Computed values

Compound	Space group	Case	Method	Remark	Result	experiment
Rb3Ti3O(PO4)3(P2O7)	No. 29	-	r2SCAN	-	energy required to separate the solid into free neutral atoms 5.65 eV/atom	-
Tl2TeI6	No. 14	-	r2SCAN	-	formation energy from the elements -0.45 eV/atom	-
cubic chromium nitride	-	-	r2SCAN+D4	in its own antiferromagnetic order	net magnetic moment μ 0.00 μB/atom	-
CuF	F-43m	-	rev-vdW-DF2	-	atomic volume 14.1 A^3/atom	-
layered lithium cobalt oxide	No. 166	-	LDA	-	formation energy from the elements -1.79 eV/atom	formation enthalpy = -679.6 kJ/mol (powder, 300 K)
α-tin	-	-	HSE06+D3	-	K0 49 GPa	bulk modulus = 43 GPa (diamond cubic (alpha))
rock-salt potassium chloride	-	-	B3LYP	without LO-TO splitting	ω_max(Γ) 127 cm⁻¹	highest zone-centre phonon = 145.4 cm⁻¹
La3Si2	P4/mbm	-	PET-OMat (a learned potential that was trained on PBE), at its own relaxed structure and not DFT's	-	formation energy from the elements -0.63 eV/atom	-
Y2Fe14B (yttrium iron boride)	No. 136	-	PBEsol	-	net magnetic moment μ 1.50 μB/atom	saturation moment per atom = 1.85 μB (tetragonal, 4.2 K)
AgBiP2S6	No. 2	-	RPBE	it relaxed far from the starting structure	atomic volume 32.2 A^3/atom	volume = 21.67 Å³/atom (293 K, diffraction)
potassium lutetium tungstate	No. 15	-	SCAN	-	a 10.584 angstrom; lattice parameter b 10.194 angstrom; unit-cell parameter c 7.494 angstrom; lattice angle β 130.89 °	a = 10.576, b = 10.214, c = 7.487 Å (single crystal, single-crystal X-ray diffraction, on the paper's own axes)
PdCrO2 (palladium chromium oxide)	No. 166	-	RPBE	-	C33 422 GPa; C44 46.2 GPa; C66 65.4 GPa	-
LiCa3OsO6	R-3c	-	HSE06+D3	-	TD 519 K	-
orthorhombic calcium metatantalate	-	-	PBE+D3	-	a 11.124 angstrom; lattice parameter b 7.523 angstrom; unit-cell parameter c 5.364 angstrom	a = 11.068, b = 7.505, c = 5.378 Å (diffraction, on the paper's own axes)
K3NaSn3Se8	P4/nbm	-	r2SCANh	-	formation energy from the elements -0.94 eV/atom	-
BN	F-43m	-	r2SCAN0	-	formation energy from the elements -1.38 eV/atom	formation enthalpy = -266.9 kJ/mol (powder, 298.15 K, fluorine bomb calorimetry)
Tb4GaSbS9	Aea2	-	HSE06, corrected for spin-orbit coupling	4f levels left out	calculated band-gap energy 3.08 eV	band gap = 2.44 eV (orthorhombic)
mercurous fluoride	No. 139	-	PBE0	-	formation energy from the elements -1.28 eV/atom	formation enthalpy = -1.26 eV/atom (298 K)
SrMgSnSe4 (strontium magnesium tin selenide)	No. 43	-	revPBE	-	atomic volume 31.0 A^3/atom	volume = 28.47 Å³/atom (293 K, diffraction)
Ba2YGaTe5 (barium yttrium gallium telluride)	No. 36	-	HSE06+D3	-	formation energy from the elements -1.55 eV/atom	-
nickel phosphorus trisulfide	No. 12	-	r2SCAN+rVV10	in its own antiferromagnetic order	net magnetic moment μ 0.00 μB/atom	-
tetragonal dimanganese antimonide	No. 129	-	HSE06+D3	D3 may have made this false	spin magnetic moment of Mn 4.50 μ_B	ordered moment = 3.9 μB (Cu2Sb type, for Mn, Mn2 site, antiparallel to Mn1)
EuCdGeS4	No. 40	structure relaxed at the r²SCAN level	r2SCAN with independent particles and HSE06's gap, where absorption reaches 1 per μm	-	calculated opt. band gap 2.17 eV	band gap = 2.5 eV (orthorhombic)
CaZn2	Imma	-	vdW-DF2	-	effective isotropic shear modulus μ 15.1 GPa; polycrystalline Young's modulus E 39.6 GPa; Poisson coefficient ν in the isotropic approximation 0.310; C11 62.9 GPa; C12 33.4 GPa; C13 24.0 GPa	-
palmierite-type barium orthovanadate	-	-	RPBE	the highest of several in any direction	LO(Γ) frequency 888 cm⁻¹	-
Na3As-type sodium antimonide	-	-	revPBE+D3	-	atomic volume 27.4 A^3/atom	volume = 29.48 Å³/atom (diffraction)
gadolinium gallium garnet (Gd3Ga5O12)	-	-	rVV10	-	a 12.553 angstrom	a = 12.376 Å (garnet, flux grown)
chalcopyrite zinc germanium phosphide	-	-	optB86b-vdW, under hydrostatic pressure	-	K0 78 GPa	bulk modulus = 79 GPa (energy-dispersive x-ray diffraction in a diamond anvil cell)
strontium yttrium niobate	No. 14	-	LDA	-	formation energy from the elements -3.47 eV/atom	-
Ba2CuTeO6	C2/m	on the r2SCAN structure	r2SCAN with independent particles and HSE06's gap, where absorption reaches 1 per μm	by direct transitions alone, 0.07 eV above the indirect gap	calculated opt. band gap 3.54 eV	-
In4Se3	Pnnm	-	PBE0	-	calculated band-gap energy 1.42 eV	band gap = 0.65 eV
Ag2Nb(S2)(P2S6)	No. 62	-	r2SCAN	-	calculated minimum vertical gap between the valence and conduction bands 1.95 eV	-